hexagonal Ni₂Pd in P6̄m2, hexagonal
functional: EAM (force field)
remark: without LO-TO splitting
maximum zone-center phonon frequency (no LO-TO splitting): 282 cm⁻¹

rhombohedral KLaO₂ in R3̄m, rhombohedral
functional: LDA
lowest q = 0 optical phonon frequency ν_opt (minus sign if imaginary): 95.10 cm⁻¹
average ε_∞: 3.784
polarization-averaged long-wavelength refractive index: 1.945
birefringence (n_e − n_o): -0.210

orthorhombic ordered W₀.₇₅Mo₀.₂₅S₂ in Imm2, orthorhombic, (010) plane strained biaxially by +2%, remaining dimensions unchanged
functional: PBE+D3(BJ)
hole eff. mass (directional harmonic avg.): 0.615 m0
total energy per atom referenced to zero strain: 12.12 meV/atom
mean in-plane normal stress in the tension-positive convention: 5.558 GPa

δ′-NbN in P63/mmc
functional: r2SCAN
DOS within ~0.2 eV of E_F: 0.185 states/eV per atom
average Fermi velocity: 4.326 10⁵ m/s

rhombohedral Sc₂InGaO₆ in R3, rhombohedral, (112̄0) biaxial strain, ε = -1%
functional: PBEsol
theoretical VBM–CBM gap: 3.7 eV

orthorhombic V₃GeN in Cmcm, orthorhombic, under 10 GPa
functional: LDA
DOS within ~0.2 eV of E_F: 0.721 states/eV per atom

B2 cobalt aluminide, under uniaxial strain of +4.5% in the [111] direction
functional: PBE
lowest q = 0 optical phonon frequency ν_opt (minus sign if imaginary): 267.3 cm⁻¹

cubic ordered Ga₀.₇₅Al₀.₂₅N in P4̄3m, cubic, (001) biaxial strain, ε = +2%
functional: PBEsol
density: 5.355 g cm⁻³
mean nearest-neighbour (NN) spacing: 1.926 Å
min. Ga–1NN distance: 1.958 Å
distance from Ga to its farthest first-shell neighbor: 1.959 Å
(001) out-of-plane strain: -2.252 %

zinc-blende cadmium sulphide in F4̄3m, cubic
functional: PBE+D3(BJ)
cell volume per atom: 25 Å3/atom
expt.: volume 24.81 Å³/atom (diffraction)

cubic scandium nitride, under uniaxial strain of +1% in the [001] direction
functional: HSE06
remark: doubtful: the step to a band edge, which was taken from another method's bands, may not hold here
theoretical VBM–CBM gap: 0.9 eV
expt.: unstrained ScN (Fm-3m): band gap 0.9 eV

BaCaTi2O6 in Fm-3m
functional: MACE-MPA-0+D3(BJ) (machine-learned potential)
cell volume per atom: 12 Å3/atom

In2MnFeO6 in P-6m2, +2.25% shear strain between [0001] and [1-100]
functional: PBE
magnetic moment: 0.9 μ_B/atom

cubic Li₂TlAl in Fm3̄m, cubic
functional: PBE
isotropic Poisson ratio (VRH): 0.280

hexagonal nickel monosilicide (NiSi) in P6₃/mmc, hexagonal, starting prototype: wurtzite
functional: GFN1-xTB (tight binding)
cell volume per atom: 16 Å3/atom
expt.: NiSi (Pnma): volume 12.09 Å³/atom (diffraction)

HfZrS4 in P-4m2
functional: LDA
remark: doubtful
average ε_∞: 14.71

anatase (titanium dioxide), under 12 GPa
functional: SevenNet-l3i5+D3(BJ) (machine-learned potential)
cell volume per atom: 11 Å3/atom
expt.: TiO2 (I41/amd) at ambient pressure: volume 11.36 Å³/atom (diffraction)

trigonal MoSiC₂ in P3m1, trigonal
functional: PET-MAD-S 1.6 (machine-learned potential)
remark: without LO-TO splitting
maximum zone-center phonon frequency (no LO-TO splitting): 809 cm⁻¹

hexagonal Mg₃SeTe₂ in P6₃mc, hexagonal
functional: SevenNet-l3i5 (machine-learned potential)
arithmetic mean of the Voigt and Reuss shear moduli: 13.56 GPa
polycrystalline Young's modulus (Hill): 36.07 GPa
elastic stiffness coefficient c11: 55.47 GPa
elastic stiffness coefficient c12: 29.21 GPa
elastic stiffness coefficient c13: 23.05 GPa
elastic stiffness coefficient c33: 57.00 GPa

TiTaAl4 in Amm2
functional: r2SCAN
DOS within ~0.2 eV of E_F: 0.380 states/eV per atom

NiAu in P4/mmm, no spin
functional: PBEsol
remark: doubtful
DOS within ~0.4 eV of E_F: 1.143 states/eV per atom

tetragonal IrCoNiSi₆ in I4mm, tetragonal
functional: RPBE
DOS within ~0.2 eV of E_F: 0.290 states/eV per atom

rhombohedral BTO in R3m, rhombohedral
functional: WC
cell volume per atom: 13 Å3/atom
expt.: volume 12.85 Å³/atom (diffraction)

orthorhombic TiSnSi₂O₈ in Imm2, orthorhombic
functional: LDA+U
remark: doubtful: it includes the strain energy of another functional's geometry
ΔE relative to the Immm configuration: -5.909 meV/atom

rhombohedral PdCo₃Si₄ in R3, rhombohedral
functional: GFN1-xTB (tight binding)
cell volume per atom: 12 Å3/atom

tetragonal YScAlN₃ in I4mm, tetragonal
functional: PBE
remark: doubtful
average ε_∞: 10.54

monoclinic Ru₃Sb₄ in C2/m, monoclinic
functional: PBE
remark: doubtful: it includes the strain energy of another functional's geometry
formation energy from the elements: 0.0 eV/atom

cubic ordered In₀.₇₅Ga₀.₂₅N in P4̄3m, cubic, (001) biaxial strain, ε = -0.75%
functional: PET-OMat-S+D3(BJ) (machine-learned potential)
cell volume per atom: 15 Å3/atom

tetragonal Ba₃Mo₂O₇ in I4/mmm, tetragonal
functional: r2SCAN
remark: doubtful: it includes the strain energy of another functional's geometry
formation energy from the elements: -2.7 eV/atom

NiAl2 in Fm-3m, on the lattice of RhAl2
functional: MACE-MPA-0 (machine-learned potential)
remark: without LO-TO splitting
maximum zone-center phonon frequency (no LO-TO splitting): 249 cm⁻¹

orthorhombic ruthenium arsenide (RuAs) in Pnma, orthorhombic
functional: r2SCAN
distance from As to its farthest first-shell neighbor: 2.574 Å

trigonal ordered ReS₁.₅Se₀.₅ in P3m1, trigonal
functional: PBE
remark: doubtful: it includes the strain energy of another functional's geometry
formation energy from the elements: -0.2 eV/atom

tetragonal Ge₃ZrTi₂O₉ in P4/mmm, tetragonal
functional: SevenNet-0 (machine-learned potential)
lowest q = 0 optical phonon frequency ν_opt (minus sign if imaginary): -298.5 cm⁻¹